Simulation summary

With DFT (LDA), we obtain for RbNa2P (space group Fm-3m) a harmonic average of the effective mass of holes over crystal directions of 0.238 m0.
Calculations on ZrSn2 (space group Fddd) with DFT-PBEsol yield an electron-phonon resistivity at 300 K of 15 μΩ·cm.
With DFT-PBEsol, we obtain for WGe2 (space group I4/mmm) a lowest optical phonon frequency at Γ (imaginary shown as negative) of 172.3 cm^-1.
Calculations on Au5V (space group Amm2) with DFT-PBEsol yield a magnetic moment of 0.3 Bohr magnetons per atom.
Calculations on Pd3Sr2 (space group Immm) with DFT-PBEsol yield a near-Fermi-level density of states (DOS, window half-width ≈ 0.2 eV) of 0.358 states/eV per atom, a Voigt–Reuss–Hill shear modulus of 27.38 GPa, a VRH-averaged elastic modulus E of 72.75 GPa, a ν_VRH of 0.329, a longitudinal sound velocity vl (polycrystalline) of 3.846 km/s and a transverse elastic wave velocity in the polycrystal of 1.942 km/s.
Calculations on Al3Ni5 (space group Cmmm) (+2% biaxial strain parallel to (010)) with EAM (force field) yield a strain energy of 7.768 meV/atom and an average in-plane stress (tensile positive) of 5.395 GPa.
Calculations on Sc2Se3 (space group Immm) (+1% uniaxial strain along [010], other dimensions held) with DFT-r2SCAN yield a lowest optical phonon frequency at Γ (imaginary shown as negative) of 76.77 cm^-1.
With DFT-HSE06, we obtain for Bi2Mg4O (space group I4/mmm) a lowest optical phonon frequency at Γ (imaginary shown as negative) of 65.36 cm^-1.
Calculations on LiCuGa2Se4 (space group I-42m) (+1% uniaxial strain along [100]) with DFT-HSE06 yield a lowest optical phonon frequency at Γ (imaginary shown as negative) of 72.09 cm^-1.
With DFT-PBEsol, we obtain for BiInK2I5Br (space group P1) an atomic volume of 44 Å³ per atom.
Calculations on InTaZr2 (space group P4/mmm) with DFT-HSE06 yield a Debye temperature derived from elastic moduli of 260.3 K.
With rVV10, we obtain for Ga2In2Se3Te (space group Cm) (-1% biaxial strain parallel to (100)) (remark: without LO-TO splitting) a top zone-centre optical mode of 261 cm^-1.
Calculations on NbAg3 (space group P4/nmm) with r²SCAN+SOC yield an atomic volume of 18 Å³ per atom.
With LAK, we obtain for VCu (space group Cmmm) a near-Fermi-level density of states (DOS, window half-width ≈ 0.2 eV) of 0.996 states/eV per atom and a Fermi-surface average of vF of 2.932 10⁵ m/s.
With DFT-HSE06, we obtain for NbAlO4 (space group Cmmm) (remark: without LO-TO splitting) a top zone-centre optical mode of 852 cm^-1.
With DFT-HSE06, we obtain for HfNb2TiN2 (space group Pm) an atomic volume of 13 Å³ per atom.
With DFT-PBEsol, we obtain for GeSiC (space group Cm) a lowest optical phonon frequency at Γ (imaginary shown as negative) of 109.8 cm^-1.
Calculations on CdGeN2 (space group I-42d) (+1.6% biaxial strain parallel to (001)) with DFT-HSE06 yield a calculated band gap of 2.0 eV.
Calculations on RbCd4P2Sb (space group R-3m) with MACE-MPA-0 (machine-learned potential) yield a formation enthalpy of -0.2 eV atom⁻¹.
With HSE06+D3, we obtain for InSiTe3 (space group P-31m) a lowest optical phonon frequency at Γ (imaginary shown as negative) of 33.01 cm^-1.
Calculations on SbGaF6 (space group R-3) with DFT-HSE06 yield a formation enthalpy of -2.5 eV atom⁻¹.
Calculations on Na2ThBr6 (space group P-31m) with PET-OMat-S+D3(BJ) (machine-learned potential) yield a formation enthalpy of -1.9 eV atom⁻¹.
With PET-OMAD-S (machine-learned potential), we obtain for V2Nb3HfN6 (space group P3m1) a compression modulus of 293 GPa.
Calculations on SnO2 (space group P3221) with DFT-r2SCAN yield a D_calc of 4.987 g/cm^3, an average nearest-neighbour interatomic distance of 1.946 angstrom, a length of lattice vector a of 5.275 angstrom, a lattice parameter c of 6.246 angstrom and an average distance between Sn and its 4 nearest neighbours of 1.952 angstrom. Measurements on SnO2 (cassiterite, P42/mnm) find a density of 6.9 g/cm³ (specific gravity).
With r²SCAN+SOC, we obtain for Nb3TaC3 (space group R3m) an atomic volume of 12 Å³ per atom.
Calculations on SO3 (space group P21/c) (+1.5% biaxial strain in the (001) plane) with r²SCAN+D3(BJ) yield a length of lattice vector a of 6.189 angstrom, a length of lattice vector b of 4.107 angstrom, a lattice parameter c of 8.932 angstrom, a D_calc of 2.506 g/cm^3, an average nearest-neighbour interatomic distance of 1.463 angstrom and a shortest O–neighbor distance in the first coordination shell of 1.408 angstrom. Measurements on SO3 (P21/c) find a = 6.2, b = 4.06, c = 9.31 Å (X-ray diffraction, on the paper's own axes). Measurements on unstrained SO3 (asbestos-like form, P21/c) find a density of 2.42 g/cm³.
With DFT-PBEsol, we obtain for otavite (CdCO3) (at a pressure of 4.5 GPa) a compression modulus of 124 GPa. As measured, CdCO3 (calcite structure, R-3c) has a bulk modulus of 97 GPa (powder, 300 K, high-pressure energy-dispersive XRD).
Calculations on K4H4TeSSe2 (space group Cm) with DFT-r2SCAN yield a harmonic average of the effective mass of holes over crystal directions of 0.962 m0.
Calculations on Na2CaSiSTe3 (space group Cm) with DFT-r2SCAN yield an atomic volume of 29 Å³ per atom.
Calculations on Hf3TiP4 (space group P3m1) with DFT-r2SCAN yield an atomic volume of 17 Å³ per atom.
Calculations on Al2Ru (space group I4/mmm) (-0.75% [110] uniaxial strain) with DFT-r2SCAN yield an atomic volume of 14 Å³ per atom.
Calculations on AlGa3PAs3 (space group P3m1) (under biaxial strain of +2% in the (0001) plane, other dimensions fixed) with DFT-r2SCAN (remark: without LO-TO splitting) yield a top zone-centre optical mode of 371 cm^-1.